{"formula": "TiTa2B2", "sg": "P4/mbm, tetragonal", "xc": "DFT (r2SCAN)", "density [g/cm³]": 11.80, "energy above competing phases [meV/atom]": 2, "cohesive energy [eV/atom]": 7.29, "states at Fermi level [per eV per atom]": 0.58}
{"formula": "Tl2SiSe3", "sg": "P-1", "case": "(1-10) surface", "xc": "DFT (r2SCAN)", "surface energy [J/m²]": 0.1}
{"formula": "TmCuAl", "sg": "P-62m, hexagonal", "xc": "DFT (r2SCAN)", "formation energy [eV per atom]": -0.5}
{"formula": "Ba3ScBi3", "sg": "Cmce, orthorhombic", "case": "Na replacing Ba", "xc": "the study of a defect (r²SCAN+rVV10, against HSE06's band edges, with one trapped carrier's self-interaction removed)", "defect's formation energy in mid-gap, under the growth that favours it [eV]": 0.76, "defect's formation energy in mid-gap on its cheapest site, under the growth that favours it [eV]": 0.76}
{"formula": "Sr2CuO3", "sg": "Immm", "xc": "r²SCAN+U", "bulk modulus [GPa]": 108}
{"formula": "Al7SbTe16O44", "sg": "P1, triclinic", "xc": "r²SCANh", "volume [Å³ per atom]": 14}
{"formula": "MnMo17N36", "sg": "Cm", "case": "(010) surface", "xc": "DFT (r2SCAN)", "surface energy [J/m²]": 3.1}
{"formula": "Mg3ZnTe4", "sg": "P-43m", "xc": "G0W0 with spin-orbit coupling", "calculated band gap [eV]": 3.2}
{"formula": "Ag2PbHgSe3S", "sg": "Cm, monoclinic", "case": "(130) slab", "xc": "r²SCAN+rVV10", "surface energy [J/m²]": 0.4}
{"formula": "Mn2Ga2Ge", "sg": "C2/m", "case": "(101) surface", "xc": "DFT (r2SCAN)", "work function [eV]": 4.4}
{"formula": "ordered LiTa0.5Nb0.5O3", "sg": "R3, rhombohedral", "case": "Zr replacing Ta", "xc": "r²SCAN, against HSE06's band edges", "defect's donor level, below the conduction-band bottom [eV]": 4.08, "defect's acceptor level, above the valence-band top [eV]": 1.02, "defect's deepest level, from the nearer band edge [eV]": 1.02, "peak of the defect's emission [eV]": 2.76, "defect's classical barrier to capture [eV]": 1.41}
{"formula": "Bi3Te4", "sg": "R-3m", "xc": "optB86b-vdW", "calculated band gap [eV]": 0.0}
{"formula": "ordered Ba0.25Sr0.75TiO3", "sg": "Im-3m, cubic", "xc": "r²SCAN+rVV10", "formation energy [eV per atom]": -3.5}
{"formula": "ordered ZnTe0.8Se0.2", "sg": "P3m1, trigonal", "case": "Ag interstitial defect", "xc": "r²SCAN+rVV10", "remark": "may include the filling of a band", "binding energy of one added Ag atom [eV]": -2.07}
{"formula": "ZnBeSe2", "sg": "I-42d", "xc": "r²SCAN+rVV10, without spin-orbit coupling, at 300 K", "density-of-states mass of the electrons [mₑ]": 0.42, "density-of-states mass of the holes [mₑ]": 1.34}
{"formula": "Ca5Ta4O15", "sg": "P-3c1, trigonal", "xc": "DFT (r2SCAN)", "depth of the self-trapped electron's level [eV]": 1.33, "electron self-trapping energy [eV]": 0.47, "self-trapping energy of an electron on a metal or metalloid [eV]": 0.47}
{"formula": "Ag12HgS6", "sg": "R-3, rhombohedral", "xc": "hybrid DFT (HSE06)", "net magnetic moment [μB per atom]": 0.0}
{"formula": "Ca2GaAlO5", "sg": "Ima2", "xc": "DFT (r2SCAN)", "volume [Å³ per atom]": 12}
{"formula": "weberite strontium pyroantimonate", "case": "(100) slab", "xc": "DFT (r2SCAN)", "remark": "may be polar", "surface energy [J/m²]": 1.5}
{"formula": "Hf2Ta2Al3", "sg": "P6/mmm, hexagonal", "xc": "DFT (r2SCAN)", "density [g/cm³]": 10.72, "energy above competing phases [meV/atom]": -11, "cohesive energy [eV/atom]": 6.05, "states at Fermi level [per eV per atom]": 0.47}
{"formula": "Rh2NbGa", "sg": "I4/mmm, tetragonal", "xc": "DFT (r2SCAN)", "net magnetic moment [μB per atom]": 0.0}
{"formula": "α-copper indium diselenide", "xc": "DFT (r2SCAN)", "shear modulus [GPa]": 23, "Young's modulus [GPa]": 62, "experiment": "shear modulus = 21.81 GPa (polycrystal, 295 K, from pulse-echo speeds of sound), Young's modulus = 68.8 GPa (chalcopyrite, ultrasound)"}
{"formula": "Ti3Ga4", "sg": "I4/mmm", "case": "(112) surface", "xc": "DFT (r2SCAN)", "adsorption energy of whole CH4 in r2SCAN [eV]": -0.21}
{"formula": "ordered RuSn0.0625Si0.9375", "sg": "Fm-3m, cubic", "case": "(211) slab", "xc": "DFT (r2SCAN)", "surface energy [J/m²]": 1.8}